First-principles data

Calculations on monoclinic Hg4SbF5 (C2, no. 5) with HSE06 hybrid DFT yield a calculated energy gap of 1.3 eV.

With HSE06 hybrid DFT, we obtain for SnGeS2 (Pmn21) a calculated energy gap of 1.3 eV.

Calculations on hexagonal Cs5GeP3 (P-62m, no. 189) with HSE06 hybrid DFT yield a calculated energy gap of 0.7 eV.

With HSE06 hybrid DFT, we obtain for trigonal CdBaAsH (P3m1, no. 156) a calculated energy gap of 1.7 eV.

Calculations on stannite-type SnMgCu2Se4 with HSE06 hybrid DFT yield a calculated energy gap of 1.0 eV.

With HSE06 hybrid DFT, we obtain for CsAuSe4 (C2/m) a calculated energy gap of 1.1 eV.

Calculations on Sn3(BO3)2 (R-3c) with DD-r2SCANH with spin-orbit coupling yield a calculated energy gap of 4.0 eV.

Calculations on monoclinic TiBiBO5 (P2_1/c, no. 14) with r2SCAN meta-GGA yield a calculated energy gap of 3.1 eV.

With HSE06 hybrid DFT, we obtain for cubic double perovskite InKCs2Cl6 a calculated energy gap of 5.0 eV.

With GW (G0W0@r2SCAN), we obtain for fresnoite (TiBa2Si2O8) a calculated energy gap of 7.1 eV.

With HSE06 hybrid DFT, we obtain for Ca(ClO2)2 (Ccce) a calculated energy gap of 4.2 eV.

With HSE06 hybrid DFT, we obtain for defect chalcopyrite In2CdTe4 (I-4, no. 82) a calculated energy gap of 1.5 eV. Experimentally, it has a band gap of 1.2 eV (295 K, photocurrent spectroscopy).